Computed values

Experiment gives V2WO6 (P42/mnm) a volume of 10.54 Å³/atom (diffraction). At the r²SCAN+U+rVV10 level, trirutile V2WO6 shows an atomic volume of 10.6 Å^3/atom.

At the r2SCAN meta-GGA level, ordered Cs1.5Na0.5ReN3 (space group Cc) shows an atomic volume of 22.9 Å^3/atom.

At the r²SCAN+U level, MgCoCrO4 (space group Imma) shows an atomic volume of 9.9 Å^3/atom.

According to r2SCAN meta-GGA, Ca4TlPb3 (space group Im-3m) has an atomic volume of 29.8 Å^3/atom.

According to r²SCANh, ordered Hg0.4Zn0.6S (space group C2) has an atomic volume of 21.8 Å^3/atom.

When Bi2S3 (Pnma) is measured, the volume is 25.35 Å³/atom (diffraction). According to r²SCAN+D4, Bi2S3 (space group P-3m1) has an atomic volume of 26.7 Å^3/atom.

At the DFT (PBEsol) level, Cs2LiCu5Se6 (space group P42/nnm) shows an atomic volume of 22.4 Å^3/atom.

At the r²SCAN+rVV10 level, Ag3TaTe4 (space group P-43m) shows an atomic volume of 32.0 Å^3/atom.

At the r2SCAN meta-GGA level, Ag3Zn5Al3 (space group P3m1) shows an atomic volume of 16.0 Å^3/atom.

At the r²SCAN+rVV10 level, CsDySb2Te5 (space group Pnma) shows an atomic volume of 37.0 Å^3/atom.

At the HSE06 hybrid DFT level, Be2B2PN5 (space group C2) shows an atomic volume of 6.9 Å^3/atom.

At the HSE06+D3 level, Li5SrMgBi2Sb (space group R3m) shows an atomic volume of 21.1 Å^3/atom.